Cu₃Nb₂O₈ (space group P1̄, No. 2) by DFT-r2SCAN (remark: without LO-TO splitting) => highest optical phonon frequency at Γ 796 cm-1; vs experiment: highest zone-centre phonon = 886 cm⁻¹ (powder, 295 K, Raman)
Ca₂SeS (space group P4/mmm, No. 123) by DFT-r2SCAN => vib. free energy (50 K) 32 meV per atom, vib. free energy (100 K) 29 meV per atom, vib. free energy (200 K) 12 meV per atom, vib. free energy (298 K) -16 meV per atom, vib. free energy (600 K) -144 meV per atom, vib. free energy (1000 K) -373 meV per atom
SrYAgSe2S (space group Cmcm), holes by HSE06 with spin–orbit coupling => thermopower S with 1e+18 carriers/cm³ at 900 K 667 μV K⁻¹, thermopower S with 1e+19 carriers/cm³ at 900 K 470 μV K⁻¹, thermopower S with 1e+20 carriers/cm³ at 900 K 279 μV K⁻¹, thermopower S with 1e+21 carriers/cm³ at 900 K 125 μV K⁻¹
delafossite CoPdO₂ (space group R3̄m, No. 166) by r2SCAN+U => orientation-averaged linear expansion coefficient α(300 K) 5.9 ppm/°C, average linear thermal expansion coefficient between 300 and 1000 K 7.5 ppm/°C, mean linear CTE at 300 K (full QHA) 6.1 ppm/°C, thermodynamic Gruneisen parameter (300 K) 1.34, thermal pressure coefficient at 300 K 3.8 MPa/K, zero-point volume expansion 0.74 % of volume
CaMnTeO6 (space group P312) by r2SCAN+U and HSE06 => electronic part of the relative permittivity (ε_el) 3.98, ionic part of the relative permittivity 6.38, index of refraction (n) 2.00, optical anisotropy Δn 0.365, below-bandgap Fresnel reflectance 0.110, optical polarizability 13.3 Å³ per formula unit
LiBeP (space group P4/nmm, No. 129) by r2SCAN with spin–orbit coupling => σ_a/τ (undoped, 900 K) 0.0012 ×10¹⁸ per Ω m s, intrinsic c-axis conductivity per unit relaxation time (σ_c/τ) at T = 900 K 0.00029 ×10¹⁸ per Ω m s
Ba₅Bi₂OSe (space group P4/mmm, No. 123) by DFT-HSE06 => electronic part of the relative permittivity (ε_el) 7.62, index of refraction (n) 2.76, optical anisotropy Δn 0.108, below-bandgap Fresnel reflectance 0.219, optical polarizability 55.4 Å³ per formula unit
beta-Ba(OH)₂, holes by r2SCAN with spin–orbit coupling (remark: The holes are so heavy that they may hop rather than move in bands, which the calculation assumes) => thermopower S with 1e+18 carriers/cm³ at 300 K 666 μV K⁻¹, thermopower S with 1e+19 carriers/cm³ at 300 K 468 μV K⁻¹, thermopower S with 1e+20 carriers/cm³ at 300 K 273 μV K⁻¹, thermopower S with 1e+21 carriers/cm³ at 300 K 99 μV K⁻¹
Sr5Ir3O12 (space group P-62m) by DFT-r2SCAN => per-axis rms displacement of Sr atoms from equilibrium at 298 K 0.076 Å, per-axis rms displacement of Ir atoms from equilibrium at 298 K 0.057 Å, per-axis rms displacement of O atoms from equilibrium at 298 K 0.077 Å
NASICON-type RbSn₂(PO₄)₃, conduction-band electrons by r2SCAN with spin–orbit coupling => thermopower S with 1e+18 carriers/cm³ at 900 K -554 μV K⁻¹, thermopower S with 1e+19 carriers/cm³ at 900 K -357 μV K⁻¹, thermopower S with 1e+20 carriers/cm³ at 900 K -172 μV K⁻¹
MgSeO₃·2H₂O (space group P2₁/c, No. 14) by DFT-r2SCAN => electronic part of the relative permittivity (ε_el) 2.69, ionic part of the relative permittivity 3.17, index of refraction (n) 1.64, optical anisotropy Δn 0.062, below-bandgap Fresnel reflectance 0.059, optical polarizability 9.16 Å³ per formula unit
Cu₅Ge (space group Cmmm, No. 65) by DFT-r2SCAN => dω/dP of the highest-frequency phonon 3.9 cm-1/GPa, mode gamma of the highest-energy phonon 2.50, lowest mode gamma of vibrations at 50 cm-1 or higher 2.0, bulk modulus of elasticity 151 GPa